With r²SCAN+rVV10, we obtain for Pb4SO3 in Pm a hole effective mass (harmonic mean over directions) of 2.605 mₑ and a highest Γ-point phonon frequency of the simulation cell of 456.2 cm-1.
Calculations on MgHg2Se3 in Cmc21 with r²SCAN yield a ΔHf of -0.6 eV/atom.
With GGA-PBEsol, we obtain for KPbSb in P63mc a ΔHf of -0.3 eV/atom.
With GGA-PBEsol, we obtain for RbWF6 in R-3 a bulk elastic modulus of 10 GPa.
Calculations on MgTaAu2 in P4/mmm (cell parameters taken from MgTaIr2) with mBEEF yield an average DOS within approximately ±0.2 eV of the Fermi level of 0.514 states/eV per atom and an average band velocity magnitude at EF of 6.974 10⁵ m/s.
Calculations on CoPt2Ni in P4/mmm with r²SCAN (remark: without LO-TO splitting) yield a highest phonon wavenumber at q = 0 (without LO–TO splitting) of 238 cm-1.
With revTPSS, we obtain for CaAgAl4 in F-43m a computed bandgap energy of 0.0 eV.
Calculations on TiSiC2 in P-4m2 (ε_[110] = -1%, uniaxial) with GGA-PBEsol yield an E_strain of 0.278 meV atom⁻¹ and a uniaxial tensile stress (negative in compression) of -0.707 GPa.
With B3PW91, we obtain for GeHf2C3 in P3m1 a computed Eg^dir of 1.865 eV.
With HISS, we obtain for TiNb2RuN4 in Pmm2 a computed bandgap energy of 0.0 eV.
Calculations on Ti3Ir in Immm with HSEsol yield a computed bandgap energy of 0.0 eV. Experimentally, Ti3Ir (Pm-3n) has a band gap of 0 eV (a metal, no gap).
Calculations on Cs5AuS2Se in P4/mmm with SevenNet-0 (machine-learned potential) yield a ΔHf of -0.9 eV/atom.
Calculations on Ba2CaPbSe4 in P2/m (on the lattice of Ba2CaPbTe4) with HSE yield a computed bandgap energy of 2.8 eV.
With r²SCAN, we obtain for CsRb2InBr2Cl2 in P2/m an average distance from Br to its 6 nearest neighbors of 3.417 Å and an average distance from Cl to its 6 nearest neighbors of 3.416 Å.
With r²SCAN, we obtain for InFeCl6 in P-1 a highest Γ-point phonon frequency of the simulation cell of 315.7 cm-1.
With MS-B86bl, we obtain for PbSn5Te6 in C2/m (remark: doubtful: it includes the strain energy of another functional's geometry) a ΔHf of -0.3 eV/atom.
Calculations on SnZnS2 in P3m1 with HSE yield a computed Eg^dir of 1.748 eV.
Calculations on NaAlS2 in C2/c with LDA yield an average electron effective mass of 0.26 mₑ.
Calculations on CaMgBiBr in R-3m with r²SCAN+D3(BJ) yield a ΔHf of -1.4 eV/atom.
Calculations on CsBaBr3 in I4/mcm with SevenNet-0+D3(BJ) (machine-learned potential) yield a volume of 45 Å3/atom.
Calculations on Mg3ZnSeTe3 in R3m with GGA-PBEsol yield a Debye temperature (elastic) of 200.6 K.
Calculations on CdBeSSe in P-4m2 with GGA-PBEsol yield a lowest zone-center optical phonon frequency (negative if imaginary) of 47.81 cm-1, a ⟨ε∞⟩ of 6.514, a zero-frequency electronic refractive index (directional average) of 2.552 and a birefringence Δn (ne − no) of 0.067.
With r²SCAN+rVV10, we obtain for Sc2Co3PtAg2 in Fmmm a volume of 15 Å3/atom.
With HSE, we obtain for ZrTi2SiO8 in Cmmm a computed Eg^dir of 3.521 eV.